First-principles data

ZrAl4SiO10 [Amm2] / DFT (PBEsol) / volume 10.2 Å³/atom
iron niobium vanadium oxide (FeNbVO6) [P1] / DFT (PBEsol) / magnetic moment 0.44 μB/atom
ordered LiIn0.5Al0.5Se0.5S1.5 [Cm] / r2SCAN+D3(BJ)-ATM / energy of mixing from Li2InAlSe4 and Li2InAlS4 in the I-42m structure 2.888 meV/atom
TaLuN2O [Ima2] / r2SCAN meta-GGA / calculated band gap 1.44 eV
ZrTiAg intermetallic [I4mm] / HSE06 hybrid DFT / density of states within about 0.2 eV of the Fermi level 0.367 states/eV per atom / mean Fermi velocity 5.024 10⁵ m/s / shear modulus (Hill average) 51.71 GPa / Young's modulus (Hill average) 134.4 GPa / elastic constant C11 186.8 GPa / elastic constant C12 57.00 GPa
Ca4H6BrCl [C2/m], +1.5% biaxial strain in the (010) plane, other dimensions held / r2SCAN+D3(BJ) / energy relative to the unstrained cell 2.131 meV/atom / mean in-plane stress, positive in tension 1.546 GPa
yttrium scandium niobium oxide (YScNb2O8) [P2] / HSE06 hybrid DFT / highest zone-centre vibration of the computed cell 830.7 cm⁻¹
Ag10InSn intermetallic [C2/m], -3% biaxial strain in the (001) plane / DFT (PBEsol) / volume 17.3 Å³/atom
francium calcium zinc iodide (Fr2CaZnI6) [P-3m1] / PET-MAD-S 1.6 (machine-learned potential) / elastic constant C44 3.70 GPa / Poisson's ratio (Hill average) 0.254
B5P2As2Sb [Imm2] / HSE06 hybrid DFT / calculated band gap 1.19 eV
chalcopyrite GaCuSe2 [I-42d] / HSE06 hybrid DFT / volume 22.2 Å³/atom [expt.: volume = 21.76 Å³/atom (293 K, diffraction)]
rubidium calcium zinc fluoride (Rb2CaZnF6) [Fm-3m] / r2SCAN meta-GGA / lowest optical phonon at the zone centre (negative if imaginary) 73.67 cm⁻¹ / mean electronic relative permittivity 2.214 / long-wavelength refractive index (mean over directions) 1.488 / birefringence (extraordinary less ordinary index) 0.000
lanthanum niobium oxide (LaNbO4) [Cmc2_1] / HSE06 hybrid DFT / density 6.012 g/cm³ / mean distance to the nearest neighbour 2.008 Å / lattice constant a 3.925 Å / lattice constant b 14.69 Å / lattice constant c 5.670 Å / mean distance from the La site to its 7 nearest neighbours 2.528 Å [expt.: LaNbO4 (monoclinic, C2/c): density = 5.906 g/cm³ (powder, X-ray density, XRD unit cell)]
zinc phosphide (Zn7P) [Fm-3m] / DFT (PBEsol) / volume 14.3 Å³/atom
ordered Ta0.5Nb0.5As0.5Sb0.5 [Pc] / PET-OMAD-S (machine-learned potential) / formation energy -0.34 eV/atom
strontium magnesium oxide (SrMgO2) [P3_121] / SevenNet-0 (machine-learned potential) / volume 15.8 Å³/atom